Calculated properties

L10 FePt (space group P4/mmm) (ε_biax = +0.5% in the (001) plane) was studied in SCAN, where its D(E) averaged from about 0.2 eV below to about 0.2 eV above EF equals 0.593 states/eV per atom, its average Fermi velocity equals 5.559 10⁵ m/s, its spin polarization near EF equals -53.97 %, its largest single-site spin moment (m_max) equals 3.232 μB, its E(ε) − E(0) equals 0.553 meV/atom and its direction-averaged in-plane stress σip (positive for tension) equals 1.721 GPa. Experimentally, FePt (P4/mmm) has an ordered moment of 2.8 μB (for Fe, by neutron diffraction, on a bulk sample).

TiAl (space group P4/nmm) was studied in PBEsol, where its D(E) averaged from about 0.2 eV below to about 0.2 eV above EF equals 0.941 states/eV per atom and its average Fermi velocity equals 3.019 10⁵ m/s.